formula, symmetry, system, theory, remark, result, measured
platinum monogermanide, P63/mmc, on the lattice of NiGe, r2SCAN, -, ⟨d_NN⟩ 2.413 Å; mean Pt-site bond distance (CN = 8) 2.421 Å, -
bismuth tungstate, C2/m, -3% uniaxial strain along [010], r2SCAN, doubtful, strain energy 12.25 meV/atom, -
barium thioaluminate, I422, -, PET-MAD-S 1.6 (machine-learned potential), -, G_H 22.04 GPa; aggregate Young's modulus Y (VRH) 54.83 GPa; elastic tensor component C11 58.29 GPa; elastic tensor component C12 19.23 GPa; elastic tensor component C13 16.79 GPa; elastic tensor component C33 108.7 GPa, -
Zr5In, Cmmm, -, MACE-MPA-0 (machine-learned potential), -, G_H 32.67 GPa; aggregate Young's modulus Y (VRH) 87.58 GPa; Voigt-Reuss-Hill Poisson ratio ν_VRH 0.341; polycrystalline longitudinal sound velocity 4.395 km s⁻¹; transverse elastic wave velocity in the polycrystal 2.162 km s⁻¹; Debye characteristic temperature from elastic data 255.6 K, -
MnRuRhGa, R3m, at 12 GPa, PBEsol, -, cell volume per atom 12.5 A^3/atom, -
VPd3, P63/mmc, -, MACE-MPA-0 (machine-learned potential), -, elastic tensor component C44 32.20 GPa; Voigt-Reuss-Hill Poisson ratio ν_VRH 0.346; polycrystalline longitudinal sound velocity 4.722 km s⁻¹; transverse elastic wave velocity in the polycrystal 2.293 km s⁻¹; Debye characteristic temperature from elastic data 312.1 K, "VPd3 (I4/mmm): longitudinal speed of sound 5.14 km/s (by ultrasonic measurement, on a polycrystal), transverse speed of sound 2.664 km/s (polycrystal, ultrasonic)"
Hf3Ta4TiSi4, Amm2, +1% biaxial strain in the (001) plane, PBEsol, -, cell volume per atom 16.7 A^3/atom, -
ScFeC2, Amm2, -0.8% biaxial strain in the (001) plane, HSE06, -, mean density of states in a window of roughly ±0.2 eV centred on E_F 0.260 states/eV per atom; spin polarization near the Fermi level -46.24 %; largest on-site spin moment 1.990 Bohr magnetons, -
Nb6Mo, C2/m, -, PET-OMat-S (machine-learned potential), -, B_0 180 GPa, -
Nb8Sn3AuC4, Imm2, -, optB86b-vdW, -, mean density of states in a window of roughly ±0.4 eV centred on E_F 0.514 states/eV per atom, -
Mo4Ru5Al, P4/mmm, +0.75% shear strain between [100] and [001], PET-MAD-S 1.6 (machine-learned potential), -, strain energy 0.266 meV/atom; stress in shear 0.719 GPa, -
LaSb2O4Cl, P4/mmm, -, r2SCAN, -, hole conductivity effective mass (directional harmonic mean) 0.815 m₀; G_H 30.30 GPa; aggregate Young's modulus Y (VRH) 80.41 GPa; elastic tensor component C11 175.6 GPa; elastic tensor component C12 82.94 GPa, -
TaPbC2, P3m1, -, rev-vdW-DF2, -, enthalpy of formation 0.86 eV per atom, -
YMnNiGe2, I-4m2, -, PBEsol, -, enthalpy of formation -0.60 eV per atom, -
Mo2CrNiN, P4/mmm, -, RPA@PBEsol, doubtful: it includes the strain energy of another functional's geometry, enthalpy of formation -0.05 eV per atom, -
Na2MnF6, P-31m, -, PBEsol, -, net spin moment 0.33 μB per atom, -
CaPdCuGa2, I-4m2, at 2.5 GPa, MACE-MPA-0 (machine-learned potential), -, cell volume per atom 18.3 A^3/atom, -
Hf3ZrSe3Te5, P3m1, -, r2SCAN+D3(BJ), -, a-axis length 3.891 Å; c-axis lattice parameter 26.26 Å; volumetric mass density 7.242 g cm⁻³; ⟨d_NN⟩ 2.777 Å; minimum first-shell coordination distance d_min of Te 2.862 Å; distance from Te to its farthest first-shell neighbor 2.912 Å, -
CoPt5, Cmmm, -, PET-OMat-S (machine-learned potential), -, enthalpy of formation -0.06 eV per atom, -
ordered Zn0.5Hg0.5S, P21/m, -, HLE16, -, hole conductivity effective mass (directional harmonic mean) 0.667 m₀, -
NbWPtCu, Pmm2, -, HSE06, doubtful: it includes the strain energy of another functional's geometry, enthalpy of formation -0.10 eV per atom, -
Sc8AsP5S2, Immm, -, HSE06, -, theoretical energy gap 0.00 eV, -
XA-type Fe2CoSi, -, +2% biaxial strain in the (001) plane, PBEsol, -, orbital magnetic moment of the most magnetic element 0.033 Bohr magnetons; strain energy 6.611 meV/atom; average in-plane stress (tensile positive) 5.223 GPa, -
VFeCoNi, Pmmm, -, LDA, -, B_0 252 GPa, -